Within r²SCAN, tetragonal La1 Lu2 O6 Y1 in P4/mmm, #123 is found to have a hole mass (harmonic mean over directions) of 0.888 m_e.

Within MACE-MPA-0 (machine-learned potential), hexagonal Ag1 Ga1 Sc1 in P-6m2, #187 is found to have a shear modulus (Hill average) of 41.78 GPa, a Young's modulus (Hill average) of 106.5 GPa, an elastic constant C11 of 169.4 GPa, an elastic constant C12 of 71.33 GPa, an elastic constant C13 of 37.26 GPa and an elastic constant C33 of 108.5 GPa.

Within PET-OMat-S (machine-learned potential), orthorhombic ordered MgS0.5Te0.5 in Pmc21, #26 is found to have a shear modulus (Hill average) of 15.06 GPa, a Young's modulus (Hill average) of 40.43 GPa, a Poisson's ratio (Hill average) of 0.343, a longitudinal speed of sound in a polycrystal of 4.532 km/s, a transverse speed of sound in a polycrystal of 2.217 km/s and an elastic Debye temperature of 243.5 K.

orthorhombic Hf3 Nb3 Pt2 in Pmm2, #25 was studied in GGA-PBEsol, where its elastic Debye temperature equals 321.3 K.

Within GAM, orthorhombic Cd2 La1 Pt1 in Cmcm, #63 is found to have a density of states within about 0.2 eV of the Fermi level of 0.453 states/eV per atom.

rhombohedral F6 Re1 Sr1 in R-3, #148 was studied in r²SCAN, where its hole mass (harmonic mean over directions) equals 8.752 m_e and its largest spin moment on one atom equals 2.425 μB.

Within PET-OMAD-S+D3(BJ) (machine-learned potential), orthorhombic C2H6IAs in Pbca, #61 is found to have a lowest optical phonon at the zone centre (negative if imaginary) of -152.8 cm⁻¹.

Sb2RuFeO6 in Cm (-3% uniaxial strain along [100]) was studied in GGA-PBEsol, where its calculated band gap equals 0.00 eV.

tetragonal O2 Te1 Y2 in I4/mmm, #139 (+2% (110) biaxial strain) was studied in DD-PBE0, where its calculated smallest direct gap equals 3.054 eV.

Within GGA-PBEsol, tetragonal Ba1 In6 Pb2 in P4/mmm, #123 (remark: without LO-TO splitting) is found to have a highest zone-center phonon frequency of 112 cm⁻¹.

monoclinic Pb3 S1 Se2 Sn1 Te1 in C2/m, #12 was studied in r²SCAN, where its volume equals 29.5 Å³ per atom.

Pt3Au5 in Cmmm was studied in r²SCAN-L, where its formation energy equals 0.04 eV per atom.

Pt2Al in Pnma (+1.5% biaxial strain in the (100) plane) was studied in HSE, where its calculated band gap equals 0.00 eV.

Within HSE, tetragonal ordered AlSb0.5P0.5 in I-42d, #122 (under an applied pressure of 0.5 GPa) is found to have an onset of strong absorption (10 per μm) of 3.028 eV, a reflectance at 589 nm of 27.33 %, a refractive index at 589 nm of 3.189, an extinction coefficient at 589 nm of 0.077, a refractive index at 193 nm of 1.463 and an extinction coefficient at 193 nm of 2.737.

NbIr3Al2 in P4/mmm was studied in r²SCAN, where its calculated band gap equals 0.00 eV.

Within HSE, orthorhombic ordered PbS0.25Se0.25Te0.5 in Fmmm, #69 is found to have a density of 7.943 g/cm³, a mean distance to the nearest neighbour of 3.086 Å, a lattice constant a of 8.867 Å, a lattice constant b of 12.64 Å and a lattice constant c of 17.82 Å.

MgSiO3 in Pbca (+4.5% shear strain between [010] and [001]) was studied in SOGGA, where its mean electronic relative permittivity equals 2.907 and its long-wavelength refractive index (mean over directions) equals 1.705. Experiment gives unstrained MgSiO3 (Pbca) an electronic permittivity of 2.69 (along b, 60 K, polarised infrared reflectance). Experiment gives unstrained MgSiO3 (enstatite, Pbca) a refractive index of 1.659 (at 589 nm, mean index).

tetragonal Mg4 O5 Sn1 in I4, #79 was studied in r²SCAN, where its density equals 4.281 g/cm³, its mean distance to the nearest neighbour equals 2.018 Å, its lattice constant a equals 6.579 Å, its lattice constant c equals 5.304 Å and its mean distance from the Mg site to its 6 nearest neighbours equals 2.235 Å.

Within SCAN, RaMnTeO6 in P312 is found to have a bulk modulus of 98 GPa.

cubic Cd1 Ge1 Li2 in Fm-3m, #225 was studied in rVV10, where its formation energy equals -0.25 eV per atom.

monoclinic C8H7AsO2 in P21, #4 was studied in rVV10, where its lowest optical phonon at the zone centre (negative if imaginary) equals 22.66 cm⁻¹.

orthorhombic Na2 Se3 Si1 in Cmc21, #36 was studied in PBEsol+D3(BJ), where its calculated band gap equals 2.10 eV.

Within HSE06+D3(BJ), Hf2TiTe6 in C2/m (+1% biaxial strain in the (100) plane) is found to have a density of states within about 0.2 eV of the Fermi level of 0.143 states/eV per atom.

Within r²SCAN+D3(BJ), tetragonal B2 Ca1 O4 in I4/m, #87 is found to have a hole mass (harmonic mean over directions) of 1.786 m_e.

tetragonal Cu2 Ge1 Te4 Zn1 in I-4, #82 was studied in r²SCAN, where its lattice constant a equals 6.023 Å, its lattice constant c equals 11.99 Å, its density equals 5.921 g/cm³, its mean distance to the nearest neighbour equals 2.579 Å, its shortest distance from Cu to its first shell of neighbours equals 2.554 Å and its longest distance from Cu to its first shell of neighbours equals 2.580 Å. As measured, Cu2 Ge1 Te4 Zn1 (stannite, I-42m) has a density of 6.067 g/cm³ (300 K, X-ray).

Within r²SCAN, rhombohedral Au2 C1 Ta2 in R-3m, #166 is found to have a formation energy of -0.41 eV per atom.

Within PBEsol+D3, orthorhombic Ba1 Ca1 Cd1 Sb2 in Cmc21, #36 (under uniaxial strain of +2% in the [100] direction) (remark: doubtful: the gap is so narrow that the bands may be crossed or inverted) is found to have a calculated smallest direct gap of 0.425 eV.

Within HSE12s, rhombohedral Eu1 Ni4 Sb2 in R-3m, #166 is found to have a density of states within about 0.2 eV of the Fermi level of 0.320 states/eV per atom, a spin polarisation near the Fermi level of -13.76 % and a largest spin moment on one atom of 7.015 μB.

Within rVV10, monoclinic C8H4As2 in P21/c, #14 (under an applied pressure of 3 GPa) is found to have a lattice constant a of 4.143 Å, a lattice constant b of 9.106 Å, a lattice constant c of 9.898 Å, a density of 2.422 g/cm³, a mean distance to the nearest neighbour of 1.260 Å and a shortest distance from As to its first shell of neighbours of 1.734 Å.

Within MACE-MPA-0 (machine-learned potential), Zr5MoCu2 in I4/mmm is found to have a shear modulus (Hill average) of 28.72 GPa, a Young's modulus (Hill average) of 78.61 GPa, an elastic constant C11 of 162.3 GPa, an elastic constant C12 of 84.25 GPa, an elastic constant C13 of 80.94 GPa and an elastic constant C33 of 105.9 GPa.

Within HSE, tetragonal La3 Rh1 Te2 in I4/mmm, #139 (remark: without LO-TO splitting) is found to have a highest zone-center phonon frequency of 144 cm⁻¹.

rhombohedral Ba1 Ga1 Pd2 in R-3m, #166 (-0.5% (0001) biaxial strain) was studied in MACE-MPA-0 (machine-learned potential), where its volume equals 24.1 Å³ per atom.